| formula | symmetry | experiment | method | result |
|---|---|---|---|---|
| triclinic CoOs₂As₄P₂ | #2 | - | HSE06 hybrid DFT | calculated direct gap E_g^dir 1.36 eV |
| hexagonal RnF₂ | #194 | - | HSE06+D3 | calculated direct gap E_g^dir 4.30 eV; crystal density 5.49 g/cm3; energy relative to the most stable decomposition products 29 meV per atom |
| tetragonal ZnGa₂SnP₄ | #82 | - | HSE06 hybrid DFT | calculated direct gap E_g^dir 1.89 eV |
| tetragonal Rb₂Cu₂TiS₄ | #132 | - | HSE06 hybrid DFT | calculated direct gap E_g^dir 3.04 eV; crystal density 3.70 g/cm3; energy relative to the most stable decomposition products -66 meV per atom |
| monoclinic ZnAs₂ | - | band gap = 0.98 eV (300 K, exciton line in transmission plus binding energy), band gap = 1.05 eV (monoclinic, exciton optical spectroscopy) | HSE06 hybrid DFT | calculated direct gap E_g^dir 0.94 eV; calculated energy gap including spin-orbit interaction 0.92 eV |
| rhombohedral Li₃OF | #167 | - | r2SCAN meta-GGA | calculated direct gap E_g^dir 5.73 eV |
| rhombohedral ordered Ga₀.₂Al₀.₈As | #160 | - | HSE06 hybrid DFT | calculated direct gap E_g^dir 2.08 eV; calculated energy gap including spin-orbit interaction 1.97 eV; crystal density 4.00 g/cm3; energy relative to the most stable decomposition products 3 meV per atom |
| cubic BaSnO3 | Pm-3m | smallest direct gap = 3.57 eV (cubic perovskite, single crystal, 300 K, STEM-EELS), band gap = 3.0 eV (cubic perovskite, indirect, approximate), density = 7.23 g/cm³ (calculated from lattice parameter) | HSE06 hybrid DFT | calculated direct gap E_g^dir 3.05 eV; calculated energy gap including spin-orbit interaction 2.61 eV; crystal density 7.21 g/cm3; energy relative to the most stable decomposition products -27 meV per atom |
| Be2Ga3BO8 | R3 | - | HSE06 hybrid DFT | calculated direct gap E_g^dir 5.57 eV |
| orthorhombic KAgS | #63 | - | HSE06 hybrid DFT | calculated direct gap E_g^dir 2.67 eV; calculated energy gap including spin-orbit interaction 2.57 eV |
| rhombohedral BaPdF₆ | #166 | - | HSE06 hybrid DFT | calculated direct gap E_g^dir 4.36 eV |
| tetragonal GaTiTaO₆ | #102 | - | HSE06 hybrid DFT | calculated direct gap E_g^dir 3.56 eV; crystal density 6.84 g/cm3; energy relative to the most stable decomposition products 34 meV per atom |